Simulation summary

Sn4BN3 (space group Pm-3m) was studied in r²SCAN+SOC, where its near-Fermi-level density of states (DOS, window half-width ≈ 0.2 eV) equals 0.193 states/eV per atom.
Within PBEsol, Na2YScS4 (space group P-3m1) is found to have an average volume per atom of 21.1 Å³/atom.
NbReMo2Se8 (space group Pmm2) (biaxial ε_∥ = -1.5%, (010) plane) was studied in TM, where its near-Fermi-level density of states (DOS, window half-width ≈ 0.4 eV) equals 0.444 states/eV per atom.
Ta2NbAsB2 (space group Amm2) was studied in HSE06, where its average volume per atom equals 14.1 Å³/atom.
Heusler NbRu2Al (biaxial ε_∥ = +0.5%, (001) plane) was studied in MS0, where its average volume per atom equals 14.6 Å³/atom. Experimentally, unstrained NbRu2Al (Fm-3m) has a volume of 14.43 Å³/atom (diffraction).
Within LDA, CaPdSiN (space group P4/nmm) (remark: doubtful: the k-mesh, or the interpolation on it, may be too coarse) is found to have a near-Fermi-level density of states (DOS, window half-width ≈ 0.2 eV) of 0.164 states/eV per atom.
Within PET-OMAD-S (machine-learned potential), BeHgS2 (space group Pmc21) (remark: without LO-TO splitting) is found to have a highest-frequency Γ mode without LO–TO splitting of 571 cm⁻¹.
Within Stillinger-Weber (force field), ordered Cd0.75Zn0.25Se0.75Te0.25 (space group Cm) is found to have a wavenumber of the lowest-lying optical phonon at the Brillouin zone centre (negative if imaginary) of 65.54 cm⁻¹.
Within r2SCAN, SrZnGa (space group P6_3/mmc) is found to have an average volume per atom of 25.0 Å³/atom.
Within r2SCAN, Na2HOCl (space group P2_1/m) is found to have an ε(0) of 6.2.
Within r2SCAN, LuPt3B (space group P4mm) is found to have a theoretical VBM–CBM gap of 0.00 eV.
YSc2Rh3 (space group P4/mmm) was studied in WC (remark: doubtful), where its near-Fermi-level density of states (DOS, window half-width ≈ 0.2 eV) equals 0.362 states/eV per atom.
Sr2PdH4 (space group I4/mmm) was studied in r2SCAN, where its directionally averaged hole effective mass (harmonic mean) equals 0.924 m_0.
cobalt orthovanadate (space group P-1) was studied in OFR2, where its net magnetic moment μ equals 0.69 μB per atom.
Be3As2 (space group P63/mmc) was studied in PBEsol, where its average volume per atom equals 15.2 Å³/atom.
Within r²SCAN+rVV10, CaGe2Br6 (space group R-3m) is found to have a directionally averaged hole effective mass (harmonic mean) of 1.999 m_0.
Ta6C5 (space group C2/m) (biaxial ε_∥ = +2%, (001) plane) was studied in SevenNet-l3i5 (machine-learned potential), where its wavenumber of the lowest-lying optical phonon at the Brillouin zone centre (negative if imaginary) equals 86.43 cm⁻¹.
CaLa2TiO6 (space group R3) was studied in r2SCAN (remark: doubtful), where its ε(0) equals 95.7.
Within B3LYP, NaGaAs (space group C2/m) is found to have a wavenumber of the lowest-lying optical phonon at the Brillouin zone centre (negative if imaginary) of 83.93 cm⁻¹.
Within r²SCAN+D4, Fr2LuInI6 (space group Fm-3m) is found to have an E_form of -1.64 eV/atom.
CaTlSeCl (space group R3m) was studied in LDA, where its average volume per atom equals 27.6 Å³/atom.
Within HSE06, K2Ag2ThS4 (space group C2/m) is found to have a wavenumber of the lowest-lying optical phonon at the Brillouin zone centre (negative if imaginary) of 57.52 cm⁻¹.
LuCuO2 (space group R-3m) was studied in HSE06, where its average volume per atom equals 14.7 Å³/atom.
Al4GaNAs4 (space group I-4) was studied in GFN1-xTB (tight binding), where its bulk modulus K equals 70 GPa.